Task: estimate the DFT-PBE result for EuP2N4 in Ama2.
Answer: bulk modulus K 136 GPa

Task: estimate the DFT-r2SCAN result for AlVMoO7 in Pnma (remark: the magnetic order is undecided).
Answer: magnetization M 0.00 μB/atom

Task: estimate the DFT-r2SCAN result for FeNi3B5 in Cmcm.
Answer: crystal density 6.74 g/cm³, signed distance to the hull of all other phases (positive above) 72 meV per atom, cohesive energy E_c 5.66 eV/atom and D(E_F) 0.29 per eV per atom

Q: What does DFT-PBE give for CrVWO6 in P-31c?
A: The formation enthalpy is -2.08 eV/atom.

Task: estimate the DFT-HSE06 result for K3WOHS4 in Pmn21.
Answer: calculated band gap E_g 3.27 eV

Task: estimate the r2SCAN+rVV10 result for Tl4SnTe3 in R-3m.
Answer: bulk modulus K 25 GPa

Task: estimate the r2SCAN+rVV10 result for Cs2PdSe4 in C2/m.
Answer: average volume per atom 34.1 Å3/atom

Q: What does DFT-r2SCAN give for Ba2AgTeO6 in I4/m?
A: The crystal density is 6.82 g/cm³, the signed distance to the hull of all other phases (positive above) is -7 meV per atom and the cohesive energy E_c is 4.51 eV/atom.

Q: What does DFT-r2SCAN give for BaNi2CoO6 in P312?
A: The calculated smallest direct gap is 0.41 eV.

Q: What does DFT-r2SCAN give for Ra2MgSi2O7 in P-421m?
A: The crystal density is 5.57 g/cm³, the signed distance to the hull of all other phases (positive above) is 15 meV per atom and the cohesive energy E_c is 5.97 eV/atom.

Q: What does DFT-r2SCAN give for CuZn2GaTe4 in Pmn21?
A: The average volume per atom is 27.9 Å3/atom.

Q: What does the Bethe-Salpeter equation (on r2SCAN's bands, from HSE06's gap) give for CsLi2TaS4 in Ama2 (gap: HSE06)?
A: The excitation energy of the lowest bright exciton (using the HSE06 band gap) is 2.57 eV.

Q: What does DFT-PBE give for NaSnSb in P63mc?
A: The formation enthalpy is -0.25 eV/atom.

Experimentally, CdTe (F-43m) has a formation enthalpy of -0.51 eV/atom (298 K).
Q: What does r2SCAN+rVV10 give for zinc-blende cadmium telluride in F-43m?
A: The formation enthalpy is -0.52 eV/atom.

Task: estimate the DFT-PBE result for Lu3Ir7B2 in R-3m.
Answer: formation enthalpy -0.71 eV/atom

Task: estimate the PBEsol+DMFT at 600 K, paramagnetic result for Mn2RuBr7 in C2/m (double counting: following, kelvin: 600).
Answer: PM-state E_gap (DMFT) 0.6 eV, largest screened local moment along one axis from paramagnetic DMFT 4.8 μB and maximum root-mean-square z component of the instantaneous local moment in DMFT 4.86 μB

Task: estimate the r2SCAN+rVV10 result for Y3O3ICl2 in C2/m.
Answer: crystal density 4.56 g/cm³ and cohesive energy E_c 6.18 eV/atom

Task: estimate the DFT-r2SCAN result for NiTi3Te6 in P-31c.
Answer: formation enthalpy -0.70 eV/atom

Q: What does DFT-r2SCAN give for TbPd2Cd4 in I4/mmm (remark: 4f moments left out)?
A: The magnetization M is 0.00 μB/atom.

Q: What does DFT-r2SCAN give for Rb2PtH4 in I4/mmm?
A: The average volume per atom is 20.9 Å3/atom.

Q: What does DFT-HSE06 give for Ag3F2 in I4/mmm?
A: The formation enthalpy is -0.85 eV/atom.

Q: What does r2SCAN+rVV10 give for RbGaS2 in C2/c?
A: The calculated smallest direct gap is 3.62 eV.

Task: estimate the r2SCAN+rVV10 result for Li2BeGeO4 in P21/c.
Answer: magnetization M 0.00 μB/atom

Q: What does DFT-r2SCAN give for Mn2CoH7 in Imm2?
A: The crystal density is 3.76 g/cm³, the signed distance to the hull of all other phases (positive above) is 34 meV per atom and the cohesive energy E_c is 2.79 eV/atom.

Q: What does DFT-r2SCAN give for U4ZrC3 in R-3m (species: H2O)?
A: The energy released on H2O uptake is 4.12 eV per molecule and the gravimetric H2O uptake in the first step is 0.7 %.

As measured, Li6VCl8 (Fm-3m) has a volume of 18.18 Å³/atom (diffraction).
Task: estimate the DFT-r2SCAN result for Li6VCl8 in Fm-3m.
Answer: average volume per atom 18.0 Å3/atom

Task: estimate the DFT-r2SCAN result for rubidium tetrachlorocuprate (Rb2CuCl4) in Cmce.
Answer: crystal density 3.12 g/cm³, signed distance to the hull of all other phases (positive above) -3 meV per atom and cohesive energy E_c 3.15 eV/atom

Q: What does DFT-PBE give for SrLuCuTe3 in Cmcm?
A: The formation enthalpy is -1.15 eV/atom.

Measurements on In2O3 (Ia-3) find a density of 7.2 g/cm³. Measurements on In2O3 (cubic, Ia-3) find a cohesive energy of 4.4626 eV per atom (0 K).
Q: What does DFT-r2SCAN give for indium oxide (In2O3) in Pnma?
A: The crystal density is 7.78 g/cm³, the signed distance to the hull of all other phases (positive above) is 223 meV per atom and the cohesive energy E_c is 4.29 eV/atom.

Task: estimate the DFT-r2SCAN result for NaLi3MoO5 in P-1.
Answer: average volume per atom 9.7 Å3/atom

Task: estimate the r2SCAN+rVV10 result for KLaGeS4 in P21.
Answer: crystal density 3.43 g/cm³, signed distance to the hull of all other phases (positive above) -26 meV per atom and cohesive energy E_c 4.60 eV/atom

Task: estimate the DFT-PBE result for BaSnF6 in P63/mmc.
Answer: average volume per atom 24.1 Å3/atom